Calculated properties

PET-OMAD-S (machine-learned potential) run on rhombohedral Al2NP (R3m, #160), uniaxial [1-100] strain of +1%, laterally clamped finished: energy relative to the unstrained cell = 0.936 meV/atom, uniaxial stress, positive in tension = 1.887 GPa
PET-MAD-S 1.6 (machine-learned potential) run on trigonal Sn5C3Ge2 (P3m1, #156) finished: lowest optical phonon at the zone centre (negative if imaginary) = 25.43 cm⁻¹
PBE+D3(BJ) run on trigonal InB3N2P2 (P3m1, #156), in the GaB3N2P2 lattice finished: mean distance to the nearest neighbour = 1.846 Å, mean distance from the In site to its 6 nearest neighbours = 2.582 Å
DFT (PBE) run on In4Se3S, sheet, +1% biaxial strain in its plane finished: mean electron mass = 0.19 electron masses
RPBE run on Cs2PbS3 (Cmcm) (remark: doubtful) finished: hole mass (harmonic mean over directions) = 0.813 m_e
vdW-DF-cx run on tetragonal CsPbF3 (I4/mcm, #140) finished: energy relative to the Pm-3m structure = -9.72 meV/atom
PET-OMAD-S (machine-learned potential) run on MgZn5S4Te2 (P3m1), +1.5% biaxial strain in the (0001) plane finished: volume = 23.0 Å³ per atom
PET-OMat-S (machine-learned potential) run on orthorhombic AuAg2CuIn12 (Pmm2, #25) (remark: without LO-TO splitting) finished: top optical phonon = 154 cm⁻¹
DFT (PBE) run on NbMoS4 (P2/m) finished: density of states within about 0.2 eV of the Fermi level = 0.513 states/eV per atom
SevenNet-0 (machine-learned potential) run on trigonal Mg4As2O9 (P-3, #147), under an applied pressure of 6 GPa finished: volume = 9.8 Å³ per atom
RPBE run on tetragonal ZrTi3VN5 (I4mm, #107) finished: net moment = 0.10 μB per atom
DFT (PBEsol) run on Sn3N4 (I-43d) finished: lowest optical phonon at the zone centre (negative if imaginary) = 72.33 cm⁻¹
PW91 run on orthorhombic Mg2Zn2S3Se (Amm2, #38), under biaxial strain of +2% in the (100) plane, other dimensions fixed finished: calculated band gap = 1.84 eV
DFT (PBE) run on monoclinic MgFeSe2 (Cm, #8) finished: density = 3.948 g/cm³, mean distance to the nearest neighbour = 2.502 Å, lattice constant a = 15.27 Å, lattice constant b = 4.179 Å, lattice constant c = 9.753 Å, β of the conventional cell = 105.1 °
DFT (PBE) run on rhombohedral PdAu (R-3m, #166), ε_biax = +1.6% in the (0001) plane finished: lowest optical phonon at the zone centre (negative if imaginary) = 84.92 cm⁻¹
PBEsol0 run on rhombohedral Li2TaNbO6 (R3, #146), under an applied pressure of 8 GPa finished: calculated smallest direct gap = 5.972 eV
Stillinger-Weber (force field) run on 4H-ZnSe (P63mc) finished: volume = 22.8 Å³ per atom [expt.: ZnSe (F-43m): volume = 22.76 Å³/atom (diffraction)]
DFT (PBEsol) run on 2H-CaGe2 finished: density of states within about 0.2 eV of the Fermi level = 0.121 states/eV per atom
GW (G0W0 from PBE) run on tetragonal BaTiO3 finished: calculated band gap = 3.33 eV [expt.: band gap = 3.3 eV (n-type)]
DFT (PBEsol) run on hexagonal Ni6Si2Ge (P-6, #174), under an applied pressure of 20 GPa (remark: doubtful: the k-mesh, or the interpolation on it, may be too coarse) finished: lattice constant a = 6.335 Å, lattice constant c = 2.616 Å, longest distance from Ni to its first shell of neighbours = 2.616 Å
DFT-LDA run on monoclinic Fe6ZnGa (P2/m, #10) finished: energy of formation = 0.01 eV per atom
DFT (PBE) run on tetragonal HfWO4 (P4/mmm, #123) finished: calculated band gap = 0.00 eV
MACE-MPA-0 (machine-learned potential) run on trigonal Al3SbAs2 (P3m1, #156) (remark: without LO-TO splitting) finished: top optical phonon = 347 cm⁻¹
EAM (force field) run on tetragonal Fe5Co2Ni3 (P4/mmm, #123), [001], [110] shear strain component = +1.12% finished: energy relative to the unstrained cell = 0.435 meV/atom, shear stress = 1.094 GPa
PET-OMAD-S (machine-learned potential) run on rhombohedral Pb6SnS7 (R-3, #148) finished: shear modulus (Hill average) = 25.42 GPa, Young's modulus (Hill average) = 65.81 GPa, elastic constant C11 = 86.71 GPa, elastic constant C12 = 28.20 GPa, elastic constant C13 = 45.05 GPa, elastic constant C33 = 69.96 GPa
r2SCAN meta-GGA run on orthorhombic MgMnBO4 (Ccc2, #37) finished: largest spin moment on one atom = 3.690 μB
PET-OMat-S (machine-learned potential) run on HfZrV2O8 (C222) finished: lowest optical phonon at the zone centre (negative if imaginary) = -776.5 cm⁻¹
PBEsol+SOC run on hexagonal Ni3Sb (P6_3/mmc, #194), ε_biax = +0.5% in the (0001) plane finished: density of states within about 0.2 eV of the Fermi level = 0.793 states/eV per atom
GFN1-xTB (tight binding) run on cubic Ag3AuCl4 (P-43m, #215) finished: lowest optical phonon at the zone centre (negative if imaginary) = 33.90 cm⁻¹
DFT (PBE) run on YSc2InN4 (I-4m2) (remark: doubtful) finished: static permittivity = 83.0
MACE-MPA-0 (machine-learned potential) run on rhombohedral Mg2LaTaO6 (R-3, #148), ε_biax = -1% in the (0001) plane finished: volume = 13.0 Å³ per atom
GFN1-xTB (tight binding) run on delta-TiN, ε_biax = +3.6% in the (001) plane finished: volume = 9.6 Å³ per atom [expt.: unstrained TiN (Fm-3m): volume = 9.49 Å³/atom (diffraction)]